Computed values

Crystal	Symmetry	System	expt.	Theory	Remark	Result
In2SbP	No. 122	-	-	G₀W₀@r²SCAN	-	computed G₀W₀ quasiparticle band gap 0.72 eV
InAgS2	No. 33	-	band gap = 1.98 eV (300 K, polarized electroreflectance)	HSE	-	computed E_g^dir 1.61 eV; computed energy gap including spin-orbit interaction 1.60 eV
Sn2Ni2Th	No. 129	(103) slab, spin polarisation off	-	r²SCAN	-	γ_surf 1.27 J m-2
PbTi8O3(CO3)15	P1	-	-	r²SCANh	-	average volume per atom 12.1 Å³ per atom
Al14Mg3O24	No. 8	-	-	r²SCAN	-	high-frequency dielectric constant ε_∞ (r2SCAN) 2.93
orthorhombic SnCd2O4	-	-	-	DD-RSH-CAM with spin-orbit coupling	-	computed E_g^dir − E_g (DD-RSH-CAM) 0.06 eV
CuAsSe	No. 60	V_As	-	the study of a defect in HSE06 (with r²SCAN's lattice and size correction)	-	HSE06 trap depth of the deepest defect level, relative to the nearest band edge 0.20 eV
Zr4AsTe5	No. 8	-	-	r²SCAN+rVV10	-	net spin moment 0.00 μ_B/atom
HoTeO3Cl	No. 62	(010) slab	-	r²SCAN+rVV10	4f levels left out	semilocal EA 3.25 eV; ionization potential (semilocal DFT) 7.49 eV
Cs2HfO3	Cmcm	-	-	r²SCAN	-	ρ 6.33 g cm⁻³; energy relative to competing phases -71 meV/atom; cohesion energy 5.40 eV/atom
YPr15I16O80	No. 5	-	-	r²SCAN	-	ρ 5.51 g cm⁻³; energy relative to competing phases 59 meV/atom
Pd4MgCs7I24	No. 8	-	-	r²SCAN	-	modulus of elasticity in shear 5 GPa; tensile modulus 13 GPa